Computed values

## Fe13Co3 (space group P4/mmm, tetragonal), (110)-oriented surface
r2SCAN results
remark: on the Fe side of (110), with the saddle 0.04 eV below the gas
Ea(H2O(g) dissociative adsorption, r2SCAN): 0.00 eV

## La2InTe (space group Cmcm, orthorhombic), (111)-oriented surface
r2SCAN results
surface energy: 0.6 J/m2

## Sc3HgS (space group Pnma, orthorhombic), (001)-oriented surface
r2SCAN+rVV10 results
surface energy: 1.5 J/m2

## C15 ScAl2 (space group Fd-3m)
r2SCAN results
formation energy: -0.5 eV/atom
experiment: formation enthalpy = -141.6 kJ/mol, or -0.4892 eV/atom (reaction calorimetry)

## GdIrIn (space group P-62m, hexagonal)
r2SCAN+rVV10 results
volume per atom: 21 Å3/atom

## tau-boride Zr2Co21B6
r2SCAN results
formation energy: -0.2 eV/atom

## HoTiO3Cl (space group C2/m, monoclinic)
HSE06 results
remark: 4f levels left out
calculated smallest direct band-gap energy Eg,dir: 4.94 eV

## NdGaO3 (space group Pnma, orthorhombic)
HSE06 results
remark: 4f levels left out
calculated smallest direct band-gap energy Eg,dir: 5.67 eV
calculated band gap with SOC: 5.60 eV
experiment: smallest direct gap = 6.29 eV (generalized ellipsometry), band gap = 3.8 eV (single crystal)

## Cu2GaAlTe4 (space group I-4, tetragonal), gap: HSE06, wavelength: 589, thickness: 500
r2SCAN+rVV10 with independent particles and HSE06's gap results
polarization anisotropy of the absorption onset: 0.05 eV
abs. coeff. (589 nm): 4.08 per μm
theoretical maximum solar cell efficiency for a film 500 nm thick: 23.7 %
ion-clamped dielectric constant within the independent-particle approximation (IPA): 9.03

## AgZn2BO4 (space group I-42m, tetragonal), gap: HSE06, wavelength: 589, thickness: 500
r2SCAN results
calculated Kane energy at the minimum direct band gap: 0.85 eV

## Co8Pt (space group I4/mmm, tetragonal)
r2SCAN+rVV10 results
total magnetic moment per atom: 1.7 μB/atom

## LaI4 (space group P-1, triclinic)
r2SCAN+rVV10 results
formation energy: -1.4 eV/atom

## FeTi2O2(PO4)2 (space group P21/c)
r2SCAN+U results
K0: 100 GPa

## CsAsBr4 (space group C2/m, monoclinic), neutral vacant bromine site, Br-rich
r2SCAN+rVV10 results
E_form: 1.7 eV

## ordered Hf0.5Zr0.5O2 (space group P2_1/c, monoclinic), (010)-oriented surface
r2SCAN results
surface energy: 1.4 J/m2

## Hg3BeSe4 (space group I-42m, tetragonal), (001)-oriented surface
r2SCAN results
ionization energy: 5.5 eV

## Ti6Ge5 (space group Ibam, orthorhombic), (011)-oriented surface
r2SCAN+rVV10 results
surface energy: 1.9 J/m2

## Ge3Te4 (space group R-3m)
r2SCAN+rVV10 results
total magnetic moment per atom: 0.0 μB/atom

## InZr4Te8 (space group R-3m, rhombohedral), neutral vacant tellurium site
r2SCAN+rVV10 results
change in total supercell magnetisation on introducing a vacancy: 0.00 μB

## Ac5SnTe4 (space group I4/m, tetragonal), (001)-oriented surface
r2SCAN results
remark: on (001), O next to Ac, H to Ac and Sn
ΔE‡_diss(H2O*, r²SCAN): 0.52 eV
r2SCAN TS energy for H2O dissociation relative to the gas-phase molecule and clean surface: -0.285 eV

## V2FeB2 (space group P4/mbm, tetragonal), copper dissolved at low concentration
r2SCAN results
copper heat of solution: 0.83 eV
ΔH_sol(Cu) at saturation: 0.83 eV
ΔV_rel(Cu): 0.5 Å³
ΔH_sol(saturation) − ΔH_sol(elemental reference): 0.00 eV

## HfMoSi (space group Pnma, orthorhombic), (210)-oriented surface
PET-MAD, on structures that it relaxed and DFT didn't results
remark: on (210), with the saddle 0.54 eV below the gas
NH3 dissociation barrier starting from the gas-phase molecule, with energies and relaxed structures from a machine-learned interatomic potential: 0.00 eV

## Ga8CrV7O24 (space group P-3m1, trigonal)
r2SCAN+U results
calculated density: 5.42 g cm⁻³
formation energy with respect to competing phases: 60 meV per atom

## MgNi3O4 (space group Pm-3m)
r2SCAN+U, with HSE06's ε∞ results
static εr: 11

## C6H4SBr2 (space group P21/c)
r2SCAN+rVV10 results
formation energy: 0.1 eV/atom

## Ru36B (space group P-3m1, trigonal), without spin polarization
r2SCAN results
calculated density: 12.26 g cm⁻³
atomization energy per atom: 6.27 eV/atom
total density of states (TDOS) at EF: 0.81 per eV per atom

## Nb9VO25 (space group I-4, tetragonal), zirconium at the niobium position
r2SCAN, against HSE06's band edges results
donor level below the CBM: 2.27 eV
trap depth of the deepest defect level, relative to the nearest band edge: 1.24 eV
dopant acceptor ionization energy EA − EV: 1.24 eV

## Li3FeCr2O6 (space group C2/m), (11-2) surface
r2SCAN results
energy change upon H2O adsorption on a metal or metalloid ion: -0.84 eV
energy change upon CO adsorption on a metal or metalloid ion: -0.71 eV
E_ads(CO) − E_ads(H2O) on a metal or metalloid ion: 0.12 eV

## Hg2Cd2ZnTe5 (space group I-4m2, tetragonal)
HSE06 results
calculated smallest direct band-gap energy Eg,dir: 0.81 eV
calculated band gap with SOC: 0.52 eV

## LiInAl4S8 (space group F-43m)
r2SCAN results
volume per atom: 19 Å3/atom

## ZnPbBiSb (space group R3m), (10-11) surface
r2SCAN+rVV10 results
surface energy: 0.5 J/m2

## Fe2Co (space group I4/mmm, tetragonal)
r2SCAN results
modulus of rigidity (G): 105 GPa
E: 268 GPa